First-principles data

compound & symmetry & method & remark & ΔH$_{f}$ [eV/atom] & measured \\
\hline
Ga$_{5}$PSb$_{4}$ & Imm2 & LDA & doubtful: it includes the strain energy of another functional's geometry & -0.16 & - \\
Hf$_{2}$ZrPd$_{4}$Si$_{4}$ (hafnium zirconium palladium silicide) & Immm & PBEsol & - & -0.95 & - \\
Cd$_{3}$Zn$_{2}$S$_{3}$Se$_{2}$ & Imm2 & LDA & doubtful: it includes the strain energy of another functional's geometry & -0.67 & - \\
BaEu$_{3}$Ti$_{4}$O$_{10}$ (barium europium titanium oxide) & I4/mmm & PBEsol & - & -3.00 & - \\
CaTiPbO$_{5}$ (calcium titanium lead oxide) & P$\bar{1}$ & MACE-MPA-0+D3(BJ) (machine-learned potential) & - & -2.43 & - \\
LaMoO$_{4}$ (lanthanum molybdenum oxide) & I4$_{1}$/amd & HSE06 & doubtful: it includes the strain energy of another functional's geometry & -2.67 & - \\
TaSn2 & Fddd & r²SCAN & - & 0.01 & - \\
Rb2KCu3As2 & R-3m & PET-OMAD-S (machine-learned potential) & - & -0.22 & - \\
intermetallic Co$_{3}$Cu$_{4}$ & R3 & PBEsol & - & 0.14 & - \\
InAlS3 & Cmc21 & r2SCAN+D3(BJ)-ATM & - & -1.08 & - \\
Hf6GeAs2 & P-62m & PBEsol & - & -0.77 & - \\
Zr8Bi & I4/mmm & PBEsol & - & -0.13 & - \\
intermetallic ScNi$_{2}$Al$_{2}$ & P4/nmm & HSE06 & doubtful: it includes the strain energy of another functional's geometry & -0.57 & - \\
Ni2Cu2AlIn2 & Amm2 & HSE06 & doubtful: it includes the strain energy of another functional's geometry & -0.16 & - \\
intermetallic PuAl$_{4}$ & Imma & PBEsol & not the ground state & -0.31 & formation enthalpy = -180.8 kJ/mol, or -0.3747 eV/atom (solution calorimetry) \\
Hg$_{2}$OS & I$\bar{4}$2d & PBEsol & - & -0.19 & - \\
delafossite ScAgO$_{2}$ & R$\bar{3}$m & MACE-MPA-0 (machine-learned potential) & - & -2.41 & - \\
LaInOSe2 & P4/nmm & r²SCAN & - & -2.07 & - \\
AsPSe$_{3}$ & C2/m & PET-OMat-S+D3(BJ) (machine-learned potential) & - & -0.03 & - \\
intermetallic Ba$_{6}$Pt$_{2}$Au & P$\bar{3}$1m & HSE06 & doubtful: it includes the strain energy of another functional's geometry & -0.65 & - \\
Sc$_{6}$Co$_{3}$AsP$_{2}$ & C2 & SevenNet-0 (machine-learned potential) & - & -0.90 & - \\
HfTiS$_{2}$Se$_{2}$ & Pm & r²SCAN & doubtful: it includes the strain energy of another functional's geometry & -1.53 & - \\
intermetallic Ba$_{3}$Pd$_{2}$Ga$_{2}$ & Immm & PET-OMAD-S (machine-learned potential) & - & -0.52 & - \\
CoNi3Cu2 & P4mm & HSE06 & doubtful: it includes the strain energy of another functional's geometry & 0.04 & - \\